At the r2SCAN level, Ag3In2O4 [P-3m1] shows a ΔHf of -1.05 eV/atom.
According to r²SCAN+rVV10, Ta₃W₄GeSi₁₃ [I4mm, tetragonal] has a ΔHf of -0.34 eV/atom.
At the r2SCAN level, Tl₂Ba₂Mg₁₁Sb₂F₃₄ [P1̄, triclinic] shows a ΔHf of -3.50 eV/atom.
According to r²SCAN+rVV10, Si₃C₁₃ [P2, monoclinic] has a ΔHf of 0.18 eV/atom.
At the r2SCAN level, VRu₂Rh₈Ir [Pmm2, orthorhombic] shows a ΔHf of -0.14 eV/atom.
At the r2SCAN level, GeNb₉O₉Br₂₀F [Cm, monoclinic] shows a ΔHf of -1.71 eV/atom.
According to r²SCAN+rVV10, W4SiTe8 [F-43m] has a ΔHf of -0.01 eV/atom.
According to HSEsol, CdSe₂ [Pbca, orthorhombic] has a ΔHf of -0.42 eV/atom.
At the r²SCANh level, SiC [Pa3̄, cubic] shows a ΔHf of 0.20 eV/atom. When SiC (3C, F-43m) is measured, the formation enthalpy is -62.7 kJ/mol, or -0.325 eV/atom (298 K).
At the optB86b-vdW level, GeS₂ [C2/c, monoclinic] shows a ΔHf of -0.33 eV/atom. Experiment gives GeS2 (P21/c) a formation enthalpy of -125 kJ/mol (at 298 K, by fluorine bomb calorimetry).
According to r2SCAN, RbPt₂Cd₃ [Cmcm, orthorhombic] has a ΔHf of -0.36 eV/atom.
At the r2SCAN level, Dy₆SbO₁₂ [R3̄, rhombohedral] shows a ΔHf of -3.42 eV/atom.
According to r²SCAN+rVV10, PbAl₉P₉Te₂S₃₆ [P1, triclinic] has a ΔHf of -0.65 eV/atom.
According to r2SCAN, BiCdO₃ [R3, rhombohedral] has a ΔHf of -1.15 eV/atom.
According to r²SCAN+rVV10, SeO₂ [P4₁2₁2, tetragonal] has a ΔHf of -0.70 eV/atom. As measured, SeO2 (P42/mbc) has a formation enthalpy of -236.1 kJ/mol (298 K).
At the r²SCANh level, SrNbO2N [Ima2] shows a ΔHf of -2.55 eV/atom.
According to r2SCAN, La₃TiBi₅ [P6₃/mcm, hexagonal] has a ΔHf of -0.94 eV/atom.
At the r²SCAN+rVV10 level, CsSrAsSe₄ [P2₁, monoclinic] shows a ΔHf of -1.13 eV/atom.
According to r²SCAN+rVV10, Ca₂Cu₂OI₅ [C2/m, monoclinic] has a ΔHf of -1.19 eV/atom.
According to r2SCAN, BaIr₄B₄ [P4₂/n, tetragonal] has a ΔHf of -0.45 eV/atom.
At the r²SCAN+rVV10 level, NaLiZnGeSe₄ [I4̄, tetragonal] shows a ΔHf of -0.88 eV/atom.
At the r2SCAN level, ZnBe2Se3 [P3m1] shows a ΔHf of -0.87 eV/atom.
At the r2SCAN level, CaY₂S₃ [P6₃/mmc, hexagonal] shows a ΔHf of -2.27 eV/atom.
At the r2SCAN level, Y2TiN3 [P63/mmc] shows a ΔHf of -1.72 eV/atom.
At the r2SCAN level, CuPSe [Pnma, orthorhombic] shows a ΔHf of -0.18 eV/atom.
According to r2SCAN, Mg₂TiON₂ [P3̄m1, trigonal] has a ΔHf of -2.05 eV/atom.
At the r²SCAN+rVV10 level, Cd₃Zn₅Br₁₆ [P2/m, monoclinic] shows a ΔHf of -0.99 eV/atom.
According to rev-vdW-DF2, NaBeB4 [Cmcm] has a ΔHf of 0.10 eV/atom.
According to r²SCAN+U, RaNiO₃ [P6₃/mmc, hexagonal] has a ΔHf of -1.82 eV/atom.
According to optB86b-vdW, Sr₂As [R3̄m, rhombohedral] has a ΔHf of -0.89 eV/atom.
At the r2SCAN level, VNiAs [Pnma, orthorhombic] shows a ΔHf of -0.51 eV/atom.
At the r²SCAN+rVV10 level, Ge5As5P16 [P-1] shows a ΔHf of 0.00 eV/atom.